rVV10 gives Kr (Fm-3m) (pressurized to 4 GPa) a volume of 31.8 Å³ per atom.
r2SCAN+SOC gives Zr<sub>2</sub>GaB (R-3m) ((11-20)-plane biaxial strain: -0.5%) a volume of 17.6 Å³ per atom.
HSE06 gives ordered In<sub>0.8</sub>Al<sub>0.2</sub>P<sub>0.6</sub>Sb<sub>0.4</sub> (Imm2) (pressurized to 4 GPa) a volume of 26.4 Å³ per atom.
AM05 predicts that Zr6WPd (I4/mmm) has a volume of 20.1 Å³ per atom.
r²SCAN predicts that simple cubic As has a volume of 19.8 Å³ per atom. In the lab, As (R-3m) shows a volume of 21.53 Å³/atom (diffraction).
PBEsol predicts that Mg2LaBiO6 (R3) (R3 order with 62% unlike pairs) has a volume of 12.8 Å³ per atom.
r²SCAN predicts that ScWMo<sub>4</sub> (C2/m) has a volume of 16.3 Å³ per atom.
r²SCAN predicts that Nb4Pd4Si3Ge (Pm) (-1.2% uniaxial strain along [010]) has a volume of 15.2 Å³ per atom.
LDA gives Ti<sub>3</sub>S<sub>4</sub>SeTe (P3m1) (pressurized to 4 GPa) a volume of 17.8 Å³ per atom.
rev-vdW-DF2 gives WTe<sub>2</sub> (P6<sub>3</sub>mc) a volume of 25.1 Å³ per atom.
rVV10 gives C<sub>6</sub>H<sub>14</sub>N<sub>4</sub>O<sub>4</sub>S<sub>2</sub> (P-1) a volume of 10.0 Å³ per atom. Experimentally, it has a volume of 10.85 Å³/atom (300 K, diffraction).
HSE06 gives La3AuN3 (P4/mmm) a volume of 18.3 Å³ per atom.
rev-vdW-DF2 predicts that ZrVSe<sub>4</sub> (P2/m) has a volume of 22.3 Å³ per atom.
r²SCAN predicts that Be<sub>2</sub>HgSSe<sub>2</sub> (Cmc2<sub>1</sub>) has a volume of 19.5 Å³ per atom.
r²SCAN gives Hg<sub>2</sub>MgSTe<sub>2</sub> (I-4m2) a volume of 31.6 Å³ per atom.
optPBE-vdW predicts that CO<sub>2</sub> (C2/c) has a volume of 15.7 Å³ per atom. As measured, CO2 (Pa-3) has a volume of 14.82 Å³/atom (150 K, diffraction).
MACE-MPA-0+D3(BJ) (machine-learned potential) predicts that C<sub>14</sub>H<sub>10</sub>Cl<sub>4</sub>FeO<sub>2</sub>S<sub>7</sub> (P-1) has a volume of 15.3 Å³ per atom. When C14H10Cl4FeO2S7 (P-1) is measured, the volume is 14.71 Å³/atom (296 K, diffraction).
PBEsol predicts that TiAl<sub>2</sub> (Cmcm) has a volume of 15.8 Å³ per atom. As measured, TiAl2 (Cmmm) has a volume of 16.09 Å³/atom (diffraction).
MACE-MPA-0 (machine-learned potential) gives ordered TiIn<sub>0.8</sub>Ga<sub>0.2</sub> (P4/mmm) a volume of 18.4 Å³ per atom.
LDA predicts that ordered Sn<sub>3</sub>Te<sub>0.5</sub>Se<sub>0.5</sub> (Pmm2) has a volume of 27.3 Å³ per atom.
SevenNet-0 (machine-learned potential) predicts that Cu<sub>2</sub>TiSe<sub>2</sub>Te (Imm2) ((001)-plane biaxial strain: +1.5%) has a volume of 24.3 Å³ per atom.
SevenNet-0 (machine-learned potential) predicts that NaAu<sub>3</sub>TiTe<sub>4</sub> (P-43m) has a volume of 32.0 Å³ per atom.
PBEsol gives In<sub>2</sub>SnS (I-42d) ((001)-plane biaxial strain: +4.5%) a volume of 31.4 Å³ per atom.
HSE06 gives TiCr<sub>2</sub>RuC<sub>2</sub> (P6<sub>3</sub>/mmc) (remark: doubtful: the cells may be in different spin or electronic states, so their differences needn't come from the stated change) a volume of 10.2 Å³ per atom.
HSE06 predicts that ordered Hf<sub>1.5</sub>Zr<sub>3</sub>Ti<sub>1.5</sub>FeSe<sub>2</sub> (P31m) has a volume of 18.2 Å³ per atom.
r²SCAN predicts that ScCsSe<sub>2</sub>O<sub>8</sub> (P-3m1) has a volume of 18.9 Å³ per atom.
r²SCAN gives TaWIr<sub>3</sub>Co<sub>3</sub> (Amm2) (pressurized to 10 GPa) a volume of 13.0 Å³ per atom.
vdW-DF-C09 predicts that chalcopyrite ZnSnN<sub>2</sub> (I-42d) has a volume of 13.7 Å³ per atom.
HSE06 gives HfZr<sub>2</sub>N<sub>2</sub> (Immm) a volume of 14.3 Å³ per atom.
PET-OMAD-S (machine-learned potential) gives ordered Mg<sub>0.25</sub>Hg<sub>0.75</sub>S<sub>0.25</sub>Te<sub>0.75</sub> (Pmm2) a volume of 31.3 Å³ per atom.
r2SCAN+D3(BJ) gives W2SSeTe2 (P3m1) a volume of 22.2 Å³ per atom.
r²SCAN gives SrPd2AsP3 (Imm2) a volume of 20.3 Å³ per atom.